Calculated properties

When CaMo2O4 (space group I41/amd) is calculated with PBEsol, the enthalpy of formation is -2.01 eV/atom.
When orthorhombic HfSiO4 (space group Cmmm, no. 65) (+1.2% biaxial strain in the (010) plane) is calculated with r²SCAN, the volume per atom is 10.3 A^3/atom. When unstrained HfSiO4 (I41/amd) is measured, the volume is 10.73 Å³/atom (diffraction).
We ran PBEsol on orthorhombic Li2UO4 (space group Cmmm, no. 65) and found that its lowest optical phonon frequency at Γ (imaginary shown as negative) is -94.82 cm-1, its average high-frequency dielectric constant is 3.900 and its isotropically averaged refractive index n(λ → ∞) is 1.975.
When 6R-TaSe2 (space group R3m) (-0.5% biaxial strain in the (0001) plane) is calculated with r²SCAN+D3(BJ), the perpendicular strain ε⊥ along the (0001) normal is 0.203 %.
We ran HSE06 on Sn3Pb3Se5Te (space group P3m1) and found that its calculated minimum direct band gap is 0.161 eV.
When monoclinic Re3WTe2S2Se4 (space group Pm, no. 6) is calculated with r²SCAN+rVV10, the DOS near EF (about ±0.4 eV) is 0.342 states/eV per atom.
When trigonal TiS2O6 (space group P-3m1, no. 164) (on the lattice of ZrS2O6) is calculated with HSE06+D3(BJ), the calculated VBM–CBM gap is 2.83 eV.
We ran PET-MAD-S 1.6+D3(BJ) (machine-learned potential) on Sb2Ga2SSe5 (space group Cm) and found that its enthalpy of formation is -0.44 eV/atom.
We ran SCAN+rVV10 on NbOI2 (space group C2/m) and found that its enthalpy of formation is -1.64 eV/atom.
We ran PET-OMat-S (machine-learned potential) on SrCo2O3 (space group Cmmm) and found that its lowest optical phonon frequency at Γ (imaginary shown as negative) is 124.0 cm-1.
We ran vdW-DF2 on VNi5As (space group P4/mmm) and found that its enthalpy of formation is -0.13 eV/atom.
When orthorhombic ordered ZnP0.5As1.5 (space group Cmc21, no. 36) is calculated with PET-OMAD-S (machine-learned potential), the arithmetic mean of the Voigt and Reuss shear moduli is 31.25 GPa, the isotropic Young's modulus in the Voigt–Reuss–Hill (VRH) scheme is 81.15 GPa, the Poisson's ratio (Voigt–Reuss–Hill average) is 0.298, the isotropic aggregate VP is 4.662 km/s, the transverse elastic wave velocity in the polycrystal is 2.500 km/s and the Debye temperature from elastic constants is 299.4 K.
We ran LAK on tetragonal In3PBi2 (space group P4/mmm, no. 123) and found that its calculated VBM–CBM gap is 0.00 eV.
When monoclinic PbGe7SeTe7 (space group Cm, no. 8) is calculated with SevenNet-0 (machine-learned potential), the volume per atom is 29.0 A^3/atom.
When monoclinic ordered Hf0.5Zr0.5Mo2O8 (space group C2, no. 5) (+1% biaxial strain in the (001) plane) is calculated with SCAN, the median optical excitation energy is 6.893 eV.
When tetragonal ordered Mn3Si0.5Ge0.5C (space group I-42m, no. 121) (+1% biaxial strain in the (001) plane) is calculated with r²SCAN, the net magnetic moment μ is 1.49 μ_B/atom.
When orthorhombic CaSc2O4 (space group Pnma, no. 62) (+4.5% uniaxial strain along [010]) is calculated with r²SCAN, the conduction-band effective mass is 1.04 m_0.
When orthorhombic YCuO3 (space group Pbcm, no. 57) is calculated with PBEsol, the strong-absorption edge at α = 10 × 10⁴ cm⁻¹ is 1.409 eV, the R at 589 nm is 33.66 %, the RI at 589 nm is 2.520, the imaginary refractive index (589 nm) is 1.675, the RI at 193 nm is 2.102 and the imaginary refractive index (193 nm) is 0.656.
When Sc3Sb2Bi (space group P63/mmc) is calculated with r²SCAN, the ρ is 6.198 g/cm^3, the mean nearest-neighbor separation is 2.954 Å, the unit-cell edge length a is 4.196 Å, the lattice constant c is 20.64 Å and the mean Sb-site bond distance (CN = 6) is 2.945 Å.
When orthorhombic La3FeAl2O9 (space group Cmmm, no. 65) (+0.8% uniaxial strain along [010]) is calculated with AM05, the DOS near EF (about ±0.4 eV) is 0.183 states/eV per atom, the spin polarization near the Fermi level is -41.75 % and the maximum local spin moment is 3.398 Bohr magnetons.
We ran SCAN+rVV10 on trigonal IrTeF (space group P3m1, no. 156) and found that its calculated minimum direct band gap is 1.796 eV.
We ran PBEsol on Rh2Pt3 (space group R-3m) and found that its volume per atom is 14.4 A^3/atom.
When triclinic LiCdInTe2Se (space group P1, no. 1) (P1 order with 50% unlike pairs) is calculated with evGW@r²SCAN, the calculated VBM–CBM gap is 1.91 eV.
When tetragonal K2LiAg3V2O8 (space group P-4, no. 81) (+1% biaxial strain in the (001) plane) is calculated with PBEsol, the conduction-band effective mass is 0.91 m_0.